First-principles data

formula, space group, case, functional, remark, result, measured
hexagonal CaMg2, "P63/mmc, #194", "neutral magnesium vacancy (6-fold site), cell size N_atoms = 36", DFT-LDA, -, average DOS within approximately ±0.4 eV of the Fermi level 0.702 states/eV per atom, -
monoclinic ordered In0.25Ga0.25Al0.5N, "Cm, #8", "neutral aluminum on the gallium site, 32-atom cell, chemical potentials of the pure elements", DFT (r2SCAN), doubtful: it includes the strain energy of another functional's geometry, ΔE_f -2.02 eV, -
trigonal ordered Ga0.25Al0.75N, "P3m1, #156", -, PBE+D3(BJ), -, calculated largest energy gap near the Fermi level 3.572 eV; calculated E_LUMO − E_HOMO 3.572 eV, "Ga0.25Al0.75N (alloy, wurtzite, P63mc): band gap = 5.25 eV (film, 300 K, deep-UV photoluminescence)"
rhombohedral Sb2SSeTe, "R3m, #160", "isolated sheet, 3L", PBE+D3(BJ), doubtful, electron affinity χ 5.39 eV, -
NiSi2, -, "film, in (111) orientation,, slab thickness of about 12 Å", revPBE, -, calculated band gap E_g 0.00 eV, -
RuCo3Ni2, P3m1, "(11-20) surface, 7.6 Å film", vdW-DF2, -, magnetic moment 1.07 μB per atom, -
monoclinic InGaBAl3N6, "Cm, #8", -, DFT (PBE), "doubtful: the cells may differ in a second way, such as a distortion that only some of them made, so their differences needn't come from the stated change", electron effective mass m* 0.27 mₑ, -
Sn4SSe7, Pm, "I substituting for Se (site 4 of 7), 1 in 14", r2SCAN+rVV10, -, calculated largest energy gap near the Fermi level 0.864 eV; calculated E_LUMO − E_HOMO 0.000 eV, -
orthorhombic Mo3ReS8, "Pmm2, #25", "substitutional chlorine on the sulfur site (site 4 of 4), 6.25% Cl-doped", DFT-LDA, "doubtful: the average over energy may be far from the value at the Fermi level itself, and can even change the other way", average DOS within approximately ±0.4 eV of the Fermi level 0.350 states/eV per atom, -
orthorhombic IrNiGe2, "Pmn21, #31", "(100) surface, 7.3 Å thick film", DFT-LDA, -, average DOS within approximately ±0.2 eV of the Fermi level 0.624 states/eV per atom, -
δ-TiH2, "Fm-3m, #225", -, DFT (r2SCAN), -, average DOS within approximately ±0.2 eV of the Fermi level 0.562 states/eV per atom; Fermi velocity averaged over the Fermi surface 1.952 10⁵ m/s, -
trigonal Sn3N4, "P31c, #159", -, DFT (PBEsol), -, lattice parameter a 9.104 angstrom; c-axis length 6.588 angstrom, -
MgZnO2, Cmmm, "(010) surface, 7.8 Å film", DFT (PBEsol), -, vacuum work function 5.06 eV, -
tetragonal BaNiS2, "P4/nmm, #129", "(100) surface, 10.8 Å thick film", DFT (r2SCAN), doubtful: it includes the strain energy of another functional's geometry, surface energy per unit area 0.70 J/m2, -
orthorhombic ordered W0.5Mo0.5Se2, "Pmma, #51", "isolated sheet, 2L", hybrid DFT (HSE06), -, ionization potential 5.42 eV, -
orthorhombic Al2SnO5, "Cmcm, #63", -, rigid-ion Morse (force field), -, Debye temperature derived from elastic moduli 628.7 K, -
monoclinic IrCoSi2, "P21, #4", "(001) surface, 13.7 Å thick film", DFT (PBE), -, vacuum work function 4.62 eV, -
monoclinic Mg5ZnO6, "C2/m, #12", "(100) surface, 19.0 Å thick film", DFT (PBEsol), -, electron affinity χ 1.82 eV, -
monoclinic ordered InAs0.4Sb0.6, "Cm, #8", "neutral indium vacancy (site 5 of 5), 30-atom cell, chemical potentials of the pure elements", DFT (r2SCAN), doubtful, ΔE_f 2.92 eV, -
rhombohedral BiFeO3, R3c, -, DFT (PBE), -, largest single-site spin moment (m_max) 3.522 Bohr magnetons, "ordered moment = 3.7 μB (perovskite, for Fe, neutron diffraction)"
R8 Ge, R-3, -, DFT (PBE), -, lattice parameter a 10.01 angstrom; c-axis length 5.977 angstrom, -
triclinic ZrSnGe2O8, "P-1, #2", -, DFT (PBEsol), -, V/N 10.0 A^3/atom, -
rhombohedral ScGaIn2O6, "R3, #146", -, DFT-LDA, -, electron effective mass m* 0.27 mₑ, -
trigonal MgBeO2, "P3m1, #156", "(11-20) surface, 10.5 Å thick film", DFT-LDA, -, electron affinity χ 2.13 eV, -